Compound, Space group, Theory, V/N [Å3/atom], experiment
rhombohedral YLiSTe, R-3m, PET-OMAD-S (machine-learned potential), 24.2, -
rhombohedral Mg2NiCu3, R-3m, PET-OMat-S (machine-learned potential), 14.0, -
orthorhombic scandium oxybromide, Pmmn, rVV10, 20.5, "volume = 20.36 Å³/atom (293 K, diffraction)"
trigonal Ta3NbV2C6, P3m1, r²SCAN, 10.4, -
LaInF6, Fm-3m, PET-MAD-S 1.6 (machine-learned potential), 21.5, -
HfZrGe, P4/nmm, BEEF-vdW, 19.9, -
orthorhombic tricopper silicide, Cmmm, r²SCAN, 11.7, -
rhombohedral MgCd5Te6, R3, SevenNet-l3i5+D3(BJ) (machine-learned potential), 34.5, -